With DFT (PBEsol), we obtain for GeIn$_2$O$_7$Si (Cm) (remark: doubtful) a hole mass (harmonic mean over directions) of 1.974 m_e. With LAK, we obtain for SrZrO3 (Pm-3m) (on the lattice of SrTiO3) a mean electron effective mass of 0.46 m_e. With DFT-LDA, we obtain for S$_4$Se$_4$Sn$_3$Ti (C2/m) a volume of 23.2 Å³/atom. Calculations on ordered Sc$_{0.6}$In$_{0.4}$N (I4/mmm) (-1% biaxial strain in the (001) plane) with PET-OMat-S (machine-learned potential) yield a volume of 12.0 Å³/atom. Calculations on Mg2SnGeO6 (R3) (-2% biaxial strain in the (11-20) plane) with HSE06@PBE yield a calculated smallest direct gap of 4.119 eV. With PET-MAD-S 1.6 (machine-learned potential), we obtain for C$_3$Mo$_2$NZr$_2$ (R$\bar{3}$m) a volume of 11.6 Å³/atom. With DFT (PBEsol), we obtain for a sheet of TaTe$_2$ (tantalum ditelluride) (on the lattice of PtTe2) a work function of 4.69 eV. With GW (G0W0 from PBE), we obtain for ordered AlP$_{0.5}$Sb$_{0.5}$ (P3m1) a calculated band gap of 1.03 eV. With HSE06@PBE, we obtain for α-silicon nitride (-1% biaxial strain in the (0001) plane) a calculated smallest direct gap of 6.360 eV. As measured, unstrained Si3N4 (P31c) has an optical gap of 5.6 eV (powder, diffuse reflectance edge). With PET-OMat-S (machine-learned potential), we obtain for fluorite-type CoSi2 (Fm-3m) (+3% uniaxial strain along [111]) a lowest optical phonon at the zone centre (negative if imaginary) of 297.2 cm⁻¹. Calculations on cubic lanthanum cobalt oxide with r2SCAN meta-GGA yield a density of states within about 0.2 eV of the Fermi level of 0.762 states/eV per atom and a spin polarisation near the Fermi level of -79.32 %. With DFT (PBEsol), we obtain for InLi$_2$Mg (Fm$\bar{3}$m) (remark: without LO-TO splitting) a highest zone-center phonon frequency of 348 cm-1. Calculations on FeNbO$_4$ (iron orthoniobate) (F222) with DFT (PBEsol) yield a largest spin moment on one atom of 3.722 μB. Calculations on As$_2$BGa (R3m) with DFT (PBE) (remark: without LO-TO splitting) yield a highest zone-center phonon frequency of 624 cm-1. Calculations on Al$_4$CuNi (Cmmm) with r2SCAN meta-GGA yield a density of states within about 0.2 eV of the Fermi level of 0.331 states/eV per atom. With MACE-MPA-0 (machine-learned potential), we obtain for O$_6$Pb$_2$SnZr (Amm2) (-1% biaxial strain in the (100) plane) a volume of 14.6 Å³/atom. Calculations on IrKLaO$_4$ (I4mm) (-0.75% biaxial strain in the (110) plane) with DFT (PBEsol) yield a calculated band gap of 0.00 eV. Calculations on Al$_2$BaO$_6$Zr (P2$_1$/m) (at 1.5 GPa) with DFT (PBEsol) yield a volume of 13.6 Å³/atom. Calculations on ordered Sn$_{0.25}$Si$_{0.25}$Ge$_{0.5}$ (P3m1) (-1.5% biaxial strain in the (0001) plane) with DFT (PBEsol) yield a volume of 24.2 Å³/atom. With DFT (PBE), we obtain for CaCdF$_4$ (R$\bar{3}$m) (+2.25% biaxial strain in the (10-10) plane) a calculated smallest direct gap of 4.422 eV. With LAK, we obtain for KLaBi (I4/mmm) (remark: doubtful: it includes the strain energy of another functional's geometry) a formation energy of -0.63 eV/atom. Calculations on spinel cadmium thioaluminate (Fd$\bar{3}$m) with DFT-LDA yield a volume of 18.9 Å³/atom. Measurements on CdAl2S4 (I-4) find a volume of 22.82 Å³/atom (diffraction). Calculations on rhombohedral antimony (R$\bar{3}$m) (+2.25% biaxial strain in the (0001) plane) with DFT (PBEsol) yield a volume of 30.4 Å³/atom. Experiment gives unstrained Sb (R-3m) a volume of 29.99 Å³/atom (78 K, diffraction). With r2SCAN meta-GGA, we obtain for WC-type niobium mononitride a volume of 10.9 Å³/atom. When NbN (P-6m2) is measured, the volume is 10.44 Å³/atom (diffraction).